We ran GGA-PBE on Ti$_{4}$Mo$_{2}$TcAg (P4mm, No. 99) and found that its volume per atom is 16.1 Å³ per atom.
When MnPSe$_{3}$ (R$\bar{3}$, No. 148) is calculated with r2SCAN+rVV10 (remark: or more), the electron effective mass in the heaviest direction is 50 m₀.
When LiAlSiS$_{4}$ (I$\bar{4}$, No. 82) is calculated with r2SCANh, the calculated minimum direct band gap is 4.69 eV and the crystal density is 2.13 g/cm3.
We ran r2SCAN+rVV10 on NaB2F7 (Cmcm) and found that its crystal density is 2.13 g/cm3 and its E$_{coh}$ per atom is 5.11 eV/atom.
We ran isotropic Eliashberg theory in PBEsol on Zr2Pd (I4/mcm) and found that its superconducting transition temperature from isotropic Eliashberg theory is 5.6 K.
When Li4ZnP2 (R3m) is calculated with a learned potential, quasi-harmonic to first order, on a structure that the potential relaxed and DFT didn't, the mean linear thermal expansivity at 300 K calculated with a machine-learned force field (MLFF) is 21.3 10⁻⁶/K, the average Grüneisen parameter at 300 K from a machine-learning potential is 1.37, the thermal pressure coefficient αK_T at 300 K (MLIP) is 3.31 MPa/K, the a-axis CTE at 300 K (MLIP) is 19.6 10⁻⁶/K, the coefficient of thermal expansion in the b direction at 300 K calculated with a machine learning interatomic potential is 19.6 10⁻⁶/K and the coefficient of linear thermal expansion parallel to c at 300 K (machine learning force field) is 24.6 10⁻⁶/K.
When Rb$_{2}$CuCl$_{4}$ (Cmce, No. 64) is calculated with optB86b-vdW, the E$_{f}$ is -1.56 eV/atom.
We ran r²SCAN on Tl$_{3}$VO$_{4}$ (P6$_{3}$, No. 173) and found that its crystal density is 7.02 g/cm3.
We ran r²SCAN on Lu2Sn2O7 (Fd-3m) and found that its volume per atom is 12.4 Å³ per atom.
We ran r²SCAN on Nd$_{6}$Ti$_{8}$O$_{25}$ (C2/c, No. 15) (remark: 4f moments left out) and found that its total magnetic moment per atom is 0.00 Bohr magnetons per atom.
We ran r²SCAN on NaGeNbO$_{5}$ (Cc, No. 9) and found that its E$_{f}$ is -2.40 eV/atom.
We ran a fit to the RPA's screening (on r2SCAN's bands) on KInTe$_{2}$ (I4/mcm, No. 140) and found that its screening wave vector is 1.14 Å⁻¹.
We ran r²SCAN on Na$_{3}$PO$_{4}$ (I$\bar{4}$2m, No. 121) (spin polarization neglected) and found that its calculated E$_{g}$ is 4.67 eV.
We ran HSE on K$_{5}$AuO$_{2}$I$_{2}$ (Pbam, No. 55) and found that its calculated minimum direct band gap is 3.45 eV.
We ran r²SCAN on Cu3Ni(OH)6Cl2 (R-3m) and found that its harmonic ρc_v(298 K) from r2SCAN is 2.48 MJ/(m³·K).
We ran r²SCAN on Ta4NiGa (P4/mcc) and found that its spin polarization of the current (negative for minority spin) is 0.0 %, its lowest plasma frequency ω$_{p}$ along any direction is 2.11 eV, its largest principal value of the plasma frequency tensor is 3.04 eV, its resistivity–mean free path product is 25.2 10⁻¹⁶ Ω m², its ρ$_{0λ}$ along the optimal transport axis is 17.7 10⁻¹⁶ Ω m² and its (ρλ)_max (worst axis) is 31.9 10⁻¹⁶ Ω m².
Experimentally, KMgF3 (Pm-3m) has a static permittivity of 5.39 (single crystal, infrared reflectivity at room temperature). When perovskite KMgF$_{3}$ is calculated with HSE, the static dielectric constant is 6.6.
When CaPdSb (Pnma) is calculated with r²SCAN, the total magnetic moment per atom is 0.00 Bohr magnetons per atom.
We ran r²SCAN on SrCa7Pd2 (P4mm) and found that its bandwidth of hyperbolic dispersion is 0.00 eV, its CIE 1976 a,b chroma is 13, its lightness L* is 88, its CIELAB a* is -3, its colour coordinate b* is 13 and its lowest plasma energy ħω_p over all polarisations is 2.74 eV.
When 4H-PbI$_{2}$ (P6$_{3}$mc, No. 186) is calculated with HSE06 with spin-orbit coupling, the α$_{R}$ (VBM, HSE06) is 0.08 eV Å, the overall weight of one spin axis in the CB-edge spin texture with the HSE06 hybrid functional is 50 %, the E$_{g}$^dir − E$_{g}$ (HSE06+SOC) is 0.00 eV, the overall weight of one spin axis in the VB-edge spin texture with the HSE06 hybrid functional is 50 % and the valence-band-edge valley splitting calculated with HSE06 is 0.000 meV.
Experimentally, NbS3 (type II, P21/m) has a band gap of 0.38 eV (Peierls gap 2Δ of the charge-density-wave state). We ran HSE on NbS$_{3}$ (Pnma, No. 62) and found that its calculated minimum direct band gap is 1.51 eV.
We ran r²SCAN on Cs$_{2}$ZrCl$_{6}$ (Fm$\bar{3}$m, No. 225) and found that its total magnetic moment per atom is 0.00 Bohr magnetons per atom.
We ran scattering in proportion to the density of states in PBEsol with spin-orbit coupling on Li2TbAl (Fm-3m) (temperature: 300, doping: 20) and found that its n-type Seebeck coefficient S (n = 10²⁰ cm⁻³, T = 300 K, scattering rate ∝ DOS) is -30 μV K⁻¹ and its p-type Seebeck coefficient S (10²⁰ cm⁻³, 300 K, DOS-proportional scattering) is -32 μV K⁻¹.
When BeTe (P4/nmm) (temperature: 300, bands: hse06, carriers: holes, doping: 19) is calculated with strained cells' levels (r2SCAN, without spin-orbit coupling), the deformation potential constant for holes is 4.0 eV.